Simulation summary

ordered Ga0.5Al0.5P (space group Pmc2_1, #26), uniaxially strained by +1.2% along [001]; DFT (PBE); average volume per atom: 21 Å^3/atom
ordered Mg0.375Cd0.125Zn0.5O (space group Pm, #6), uniaxially strained by +1% along [001]; DFT (PBEsol); largest Mg–ligand distance in the first coordination shell: 2.006 Å; ⟨ε⊥⟩: -0.327 %
Cu2MnGaTe4 (space group I-4); DFT (PBEsol); average volume per atom: 26 Å^3/atom
Pb2HgSn2Te5 (space group P4mm, #99), under 1 GPa pressure; LDA+SOC; theoretical band-gap energy: 0.0 eV
InGaSe3, nanosheet, uniaxial strain εyy = -1%, y in-plane and ⊥ shortest lattice vector; DFT (PBE) (remark: doubtful); valence band maximum below the vacuum level: 6.2 eV
ordered Hf0.25Ti0.75Si0.5Ge0.5 (space group Pm, #6), biaxial ε∥ = -1.5%, (001) plane; r2SCAN meta-GGA; theoretical band-gap energy: 0.0 eV
β-LiAl (space group Fd-3m); WC; lowest q = 0 optical phonon frequency ν_opt (minus sign if imaginary): 279.9 cm⁻¹
CoAgCu3 (space group I4mm, #107), biaxial ε∥ = -0.8%, (001) plane; DFT (PBEsol); density of states within about 0.2 eV of the Fermi energy: 0.662 states/eV per atom; DOS spin polarization near EF: -58.69 %; maximum local spin moment: 1.577 μB; E_strained − E_unstrained: 0.798 meV/atom; avg. in-plane stress (+ = tension): -1.305 GPa
ZnSn3O4 (space group P4mm), on the lattice of CdSn3O4; PBE+D3(BJ); mean nearest-neighbour distance: 2.099 Å; mean Zn-site bond distance (CN = 4): 2.020 Å
ScB7P8 (space group Imm2, #44); DFT-LDA (remark: doubtful: it includes the strain energy of another functional's geometry); ΔEf: 0.3 eV/atom
AgCuNiSn (space group R3m); MACE-MPA-0 (machine-learned potential) (remark: without LO-TO splitting); ω_max(Γ): 196 cm⁻¹
SiO2 (space group P3_121, #152), under 5 GPa pressure; GW (G0W0@PBE); theoretical minimum direct band gap: 9.119 eV; vs observed: SiO2 (P42/mnm) at ambient pressure: optical gap = 8.75 eV (single crystal, 290 K, optical absorption threshold)
zinc blende Si0.5Ge0.5; HSE06 hybrid DFT; theoretical minimum direct band gap: 2.254 eV
In2AlAsSb2 (space group P3m1, #156), biaxial ε∥ = -0.8%, (0001) plane; DFT (PBE); average volume per atom: 32 Å^3/atom
ordered WSe0.5Te1.5 (space group P3m1, #156), -4.5% uniaxial deformation along [1-100], cell otherwise fixed; rev-vdW-DF2; E_strained − E_unstrained: 25.37 meV/atom; axial stress under uniaxial loading (tensile positive): -7.823 GPa
TiPN3 (space group Amm2, #38); HSE06 hybrid DFT; theoretical band-gap energy: 1.6 eV
ordered In0.5Ga0.25Al0.25As0.75P0.25 (space group Cm, #8), biaxially strained by +2.4% in the (001) plane, cell otherwise fixed; DFT (PBEsol); E_strained − E_unstrained: 12.84 meV/atom; avg. in-plane stress (+ = tension): 3.300 GPa
AgSn (space group P3m1, #156); DFT (PBEsol) (remark: doubtful); density of states within about 0.2 eV of the Fermi energy: 0.338 states/eV per atom
ordered Sn0.5Ge0.5S, nanosheet, uniaxially strained in-plane by +1.5%, normal to a shortest lattice vector, remaining dimensions unchanged; rev-vdW-DF2; mean nearest-neighbour distance: 2.500 Å; vertical height h between the lowest and highest atoms: 8.237 Å; minimum first-shell coordination distance d_min of Sn: 2.619 Å; largest Sn–ligand distance in the first coordination shell: 2.672 Å
Ti4IrNi3Si4 (space group Pm); r2SCAN meta-GGA; ΔEf: -0.9 eV/atom
ordered Sn0.5GeSi1.5N4 (space group Pm, #6), uniaxially strained by -3% along [100]; SevenNet-0 (machine-learned potential); average volume per atom: 12 Å^3/atom
Al2SiO5 (space group Pnnm); PBE0@PBE; theoretical minimum direct band gap: 7.612 eV; vs observed: band gap = 9.2 eV (andalusite, 300 K, normal-incidence specular reflectance)
Pd3Pt3GeSi2 (space group P-6); DFT (PBEsol); density of states within about 0.2 eV of the Fermi energy: 0.185 states/eV per atom
YFe4Co2Sn6 (space group Immm, #71); DFT (PBE); average volume per atom: 17 Å^3/atom
Sr2HfRuO6 (space group C2/m, #12), biaxial ε∥ = -1%, (100) plane; DFT (PBEsol); largest O–ligand distance in the first coordination shell: 2.055 Å; relative change in the (100) interplanar spacing: 0.517 %
PbZnSe2 (space group P63mc); rVV10; lowest q = 0 optical phonon frequency ν_opt (minus sign if imaginary): 18.88 cm⁻¹
GaSc2B3Sb6 (space group P3m1); DFT (PBEsol); average volume per atom: 22 Å^3/atom
zinc blende ZnO, biaxial ε∥ = +3%, (111) plane; PET-OMat-S (machine-learned potential); lowest q = 0 optical phonon frequency ν_opt (minus sign if imaginary): 328.5 cm⁻¹
rhombohedral Bi, under 4.5 GPa pressure; DFT (PBE); volume strain εV: -10.48 %
InB2Sb3 (space group Fmm2, #42); r2SCAN+rVV10; average volume per atom: 26 Å^3/atom
ordered Hf0.5Zr0.5N (space group P4/mmm, #123); RPBE; average volume per atom: 12 Å^3/atom
NbTi3O8 (space group C222, #21), biaxial ε∥ = +0.5%, (001) plane; DFT (PBE); maximum local spin moment: 0.116 μB; E_strained − E_unstrained: 0.304 meV/atom; avg. in-plane stress (+ = tension): 0.930 GPa